SiOCH, modeled as methylated amorphous SiO₂ with 2.8 Si-CH₃ and 1.4 OH per nm², reaction O-H* + Si3H8 → O-SiH2(SiH3)* + SiH4, A = 1.45 nm², P = 10 Pa
functional: transition-state theory on r2SCAN+rVV10
remark: this method missed its lab check on sticking probabilities; one patch of a glass that a learned potential made; the slab may have a lower form; with estimated vibrations
log10 of the prefactor of the reaction from the adsorbed state in s⁻¹ (250 °C): 12.0
log10 of the rate constant of the reaction from the adsorbed state in s⁻¹ (250 °C): -4.0

isolated neutral Fe–Cd atom pair, lowest-energy state found, separate α and β spatial orbitals
functional: scalar-relativistic r2SCAN
expectation value of S² (1.3 Å apart): 2.27
expectation value of S² (1.4 Å apart): 2.29
expectation value of S² (1.5 Å apart): 6.11
expectation value of S² (1.6 Å apart): 6.08
expectation value of S² (1.8 Å apart): 6.11
expectation value of S² (2 Å apart): 6.13

fluorinated α-Al2O3(0001), with 15.3 F per nm², reaction Al* + 3 F* + 2 Zn(C2H5)2(g) → Al vacancy + AlF(C2H5)2(g) + 2 ZnF(C2H5)(g) at a top Al atom (originally bonded to 3 O and 3 F), 1.37 nm² cell
functional: RPBE//r2SCAN+rVV10
remark: r2SCAN+rVV10 missed its lab check on which materials etch
overall reaction energy per atom removed: 3.68 eV

thermal ALD of Al3Sc on Al/Sc-terminated Al3Sc(111) from Sc(acac)3, then AlI3, then H2, doses: 10 Pa for 2 s then 100 Pa for 10 s then 100 Pa for 10 s, with 5 s purges, acac: acetylacetonate
functional: a mean-field microkinetic model on rev-vdW-DF2 (worse than guessing on published processes)
remark: this model missed its lab check; the model has no sink for the precursor's carbon, so any that stays limits growth; no growth of Al3Sc, with solid Sc2O3 favoured; that may be false, as this functional puts deposition too far uphill
net Al growth per cycle (100 °C): 0.00 atoms/nm²
net Sc growth per cycle (100 °C): 0.00 atoms/nm²

H at the Σ11 (113)[11̄0] symmetric tilt grain boundary of fcc Al, substitutional at an Al site 0.3 Å from the GB plane, one solute per 0.93 nm²
functional: r2SCAN
remark: this method missed its lab check; the solute relaxes over 1 Å off that site
segregation energy from an interstitial site in bulk Al (negative if bound): 0.08 eV

underdense amorphous InGaZnO₄ of density 5.24 g/cm³, Zn atom (bonded to 4 O at 1.93 to 2.09 Å), no defects, quench #5
functional: HSE06 on r2SCAN geometries
remark: such values missed their lab check; a learned potential made the glass
quadrupole coupling C_Q of ⁶⁷Zn: -23.9 MHz

gaseous tetrakis(isocyanato)silane (Si(NCO)4), C atom (bonded to O and N; one of 4 alike), free molecule
functional: r2SCAN on r2SCAN+rVV10 geometries
Bader charge of C (ground state): 2.02 e
Bader charge of C (with the core hole, counting its charge): 0.58 e

a-GaZnO (Ga:Zn = 2:1), Zn atom (bonded to 4 O; 3.94 Å from the defect) at an O vacancy (charge 0; the missing O was bonded to 2 Ga and 2 Zn; nearest metals Ga at 1.4 Å, Ga at 1.6 Å, Zn at 2.1 Å, Zn at 2.6 Å and Ga at 3.4 Å)
functional: r2SCAN
remark: not checked against measurements; a learned potential made the glass; with the core hole its sign may differ
initial-state Zn 1s binding-energy shift (relative to its element's mean in the defect-free film): -0.27 eV
initial-state Zn 1s binding-energy shift (relative to the same atom without the defect): -0.03 eV

N₂H₄ adsorbate on the clean (110) surface of molybdenum, molecular adsorption, coverage 0.89 nm⁻²
functional: r2SCAN+rVV10
net Bader charge on the adsorbate: 0.05 e
work function change on adsorption: -1.13 eV

gaseous InMe2(CH2Ph)⁻, doublet, anion of: (benzyl)dimethylindium
functional: ωB97X-D3(BJ)
Hirshfeld charge on the In atom: 0.14 e
Hirshfeld charge on each methyl ligand: -0.33 e
Hirshfeld charge on the benzyl ligand: -0.47 e
Hirshfeld spin population on the In atom: 0.72
Hirshfeld spin population on each methyl ligand: 0.09
Hirshfeld spin population on the benzyl ligand: 0.10

gas-phase reaction HfCl(NMe2)3 → Hf(NMe2)3 + Cl
functional: a collision-limit estimate on PBE0-D3(BJ)
remark: not checked against measurements
log10 of an upper bound on the high-pressure rate constant in s⁻¹ (200 °C): -42.3
log10 of an upper bound on the high-pressure rate constant in s⁻¹ (300 °C): -31.9
log10 of an upper bound on the high-pressure rate constant in s⁻¹ (400 °C): -24.6

decomposition of surface-bound AlH(CH₃)F to surface-bound AlHF and CH₃ on aluminum-terminated Al₃Ta(110)
functional: RPBE//rev-vdW-DF2
activation barrier from the adsorbed reactant: 0.94 eV
energy of the transition state relative to the gas-phase reactant: -0.51 eV

4H hexagonal elemental silver
functional: PBEsol
lattice constant a: 2.864 Å
lattice constant c: 9.387 Å
expt.: a = 2.886, c = 10 Å (diffraction)

Ruddlesden-Popper-type Sr₅Ti₄O₁₃, (001) film at +2% biaxial strain, space group Cmc21, the ideal Ruddlesden-Popper cell's axes a ≤ b, single domain at 0 K and fixed strain
functional: LDA
remark: the same calculation in r2SCAN+rVV10 missed its lab check; the cell is polar, so this may be a frozen ferroelectric's response
lowest principal static permittivity: 33.7
middle principal static permittivity: 81.7
highest principal static permittivity: 121

bare Pnma-NiSi(010) (shortest cell edge along b), C atom (in C5H5; bonded to H and 2 C, and to Ni of the surface; one of 4 alike) of reacted MgCp2 (split into C5H5Mg (on Ni) and C5H5 (on Ni and Si)), coverage 0.89 × 10¹⁴ cm⁻²
functional: PBEsol ΔSCF on r2SCAN+rVV10 geometries
remark: not checked against measurements; the thin slab distorts; the surface is metastable, as it has a lower form; other products may be lower
core-level C 1s binding-energy shift (relative to C bonded to H, 2 C and Mg in gaseous MgCp2, after adding the adsorbate-free surface's work function): -0.86 eV

the gas-phase reaction Si(NiPr2)(OMe)3 → Si(OMe)3 + NiPr2
functional: a collision-limit estimate on ωB97M-V//PBE0-D3(BJ)
remark: not checked against measurements
log10 of an upper bound on the high-pressure rate constant in s⁻¹ (200 °C): -26.9
log10 of an upper bound on the high-pressure rate constant in s⁻¹ (300 °C): -18.6
log10 of an upper bound on the high-pressure rate constant in s⁻¹ (400 °C): -12.8

Zn at the Σ5 (210)[001] symmetric tilt grain boundary of Ir (fcc), on Ir sites, solute coverage 1.21 atoms/nm²
functional: r2SCAN
shortest Zn-Ir distance: 2.41 Å
Bader charge of the Zn solute: 0.61 e
expansion normal to the boundary, relative to the clean one: -0.03 Å

clean (0001) surface of ruthenium, reaction CF3C2H4SH → C3H4F3S* + H* (by S-H scission), A = 1.01 nm², P = 10 Pa
functional: transition-state theory on rev-vdW-DF2//r2SCAN+rVV10
remark: this method missed its lab check on sticking probabilities; an upper limit; no saddle was found
log10 of the net rate per site in s⁻¹, ignoring competing reactions (150 °C): 4.4
log10 of the net rate per site in s⁻¹, ignoring competing reactions (250 °C): 4.3
log10 of the net rate per site in s⁻¹, ignoring competing reactions (350 °C): 4.3
log10 of the net rate per site in s⁻¹, ignoring competing reactions (450 °C): 4.2

amorphous oxide with a metal composition of In:Ga:Zn = 2:2:1, Ga atom (bonded to 5 O at 1.85 to 2.10 Å), no defects, quench #1
functional: r2SCAN with semicore states
remark: such values missed their lab check; a learned potential made the glass
quadrupole coupling C_Q of ⁷¹Ga: 13.7 MHz

wurtzite gallium(III) nitride, point defect Tiᵢ, charge +2, spin 1, about C3v symmetry, nucleus: N with 4 Ga at 1.98 to 2.02 Å and 1 Ti at 2.34 Å, 2.34 Å from the atom with the most spin, mean of 3 alike
functional: DD-PBE0 on HSE06 geometries
isotropic ¹⁴N hyperfine coupling a: 3.10 MHz
axial ¹⁴N hyperfine coupling b (A∥ = a + 2b): 0.87 MHz
quadrupole coupling eQVzz/h of ¹⁴N: 0.62 MHz
net spin on the atom (in its Voronoi cell): 0.044 electrons

rutile titania [P4₂/mnm, No. 136], point defect Y_Ti
functional: r2SCAN
distance from the Y atom to its nearest neighbour, O (charge +1): 2.12 Å
displacement of the Y atom from the lattice site (charge +1): 0.51 Å

an isolated pair of neutral Mg and Zn atoms, lowest electronic state found, spin-unrestricted
functional: scalar-relativistic r2SCAN
net number of unpaired spins (2 Å apart): 0.00
net number of unpaired spins (2.2 Å apart): 0.00
net number of unpaired spins (2.4 Å apart): 0.00
net number of unpaired spins (2.6 Å apart): 0.00
net number of unpaired spins (2.8 Å apart): 0.00
net number of unpaired spins (3 Å apart): 0.00

SiICH₂CHCH₂/δ-Ni₂Si(100) (Ni-terminated, axes b < a < c)
functional: rev-vdW-DF2
Si-I bond length within the adsorbate: 2.70 Å

zinc-blende GeSi [F-43m], interstitial Ni, ordered model, neutral
functional: HSE06 (partly with r2SCAN force constants) + T-matrix and Boltzmann transport
remark: the same calculation in r2SCAN missed its lab check; the real, disordered material conducts heat much less well; rough, as an atom is too loosely held to be harmonic
lattice thermal conductivity at 300 K (1e17 defects/cm³): 132 W/(m K)
lattice thermal conductivity at 300 K (1e18 defects/cm³): 130 W/(m K)
lattice thermal conductivity at 300 K (1e19 defects/cm³): 111 W/(m K)
lattice thermal conductivity at 300 K (1e20 defects/cm³): 58.9 W/(m K)
lattice thermal conductivity at 300 K (1e21 defects/cm³): 22.6 W/(m K)

diffusion of the interstitial O along the Σ3 (111)[1-10] symmetric tilt grain boundary in CsCl-type NiAl
functional: r2SCAN
remark: not checked against measurements
migration barrier (along [1-10]): 1.06 eV
migration barrier (along [11-2]): 1.06 eV
migration barrier in the easiest direction minus the bulk's: 1.00 eV
migration barrier in the easiest direction minus the bulk's, plus the segregation energy: -0.42 eV

Al-site Mn at the [11̄0] symmetric tilt Σ3 (111) grain boundary in CsCl-type IrAl, on the Al site under the strongest compression, 1 solute/0.62 nm²
functional: r2SCAN
remark: not checked against measurements
segregation energy from a substitutional site in bulk IrAl (negative if bound): 0.38 eV

a 4-atom Pt cluster on monolayer WS2, lowest form found, unreacted with the surface
functional: r2SCAN+rVV10
remark: this method missed its lab check
binding energy per atom against isolated adatoms (positive if bound): 1.16 eV
energy to detach one atom as an isolated adatom: 2.22 eV
energy per atom relative to the bulk metal: 2.17 eV
binding energy per atom against free atoms (positive if bound): 3.94 eV
energy to split into adsorbed clusters of 2 and 2 atoms: 3.54 eV

glassy AlOF, reaction Al* + F* + SiH4(g) → AlH* + SiH3F(g) at a top Al atom (originally bonded to 4 F and 2 O), surface: rebuilt, cell area: 1.39 nm²
functional: HSE06-D3(BJ)//r2SCAN+rVV10
remark: not checked against measurements; one site of one small amorphous model
reaction energy of the ligand's uptake: 0.79 eV

clean Si(100)-p(2×2) with buckled dimers, C atom (in C4F6, which has no bond to the surface; bonded to 2 F and 2 C; one of 2 alike) of reacted octafluorocyclobutane (split into C4F6 (with no bond to the surface) and 2 × F (on Si)), coverage 0.85 × 10¹⁴ cm⁻²
functional: r2SCAN ΔSCF on r2SCAN+rVV10 geometries
remark: its lab check passed, but had no case like this; other products may be lower
core-level C 1s binding energy (from the vacuum level of the adsorbate-free surface, calibrated to one measured line): 295.90 eV

polar dissociation of an isolated CF₃OCH₃ molecule to CH₃OCF₂⁺ and F⁻ by electron impact, parent molecule: methyl trifluoromethyl ether
functional: B2GP-PLYP-D3(BJ)//ωB97X-D3(BJ)
remark: not checked against measurements
thermochemical threshold energy at 0 K: 9.19 eV

bond-breaking step HCO* → CH* + oxygen adatom on rhodium (111) with a preadsorbed CHC density of 4.0 nm⁻², surface cell area 1.01 nm²
functional: RPBE//rev-vdW-DF2
remark: the surface itself rearranges; the layer rearranges into a lower form than its reference; counts from the reactant's rearranged layer
activation barrier from the adsorbed reactant: 1.74 eV

RuAl (CsCl-type) Σ9[11̄0](221) STGB with Si on Ru sites, 3.75 solutes per nm² of boundary
functional: r2SCAN + Landauer transport
remark: this method missed its lab check on pure metals' clean boundaries; may not be converged
specific resistance added to the clean boundary's: 1.12 fΩ m²
specific resistance: 1.97 fΩ m²
mean electron reflection probability: 73.1 %
Landauer conductance per area: 0.3706 ×10¹⁵ S/m²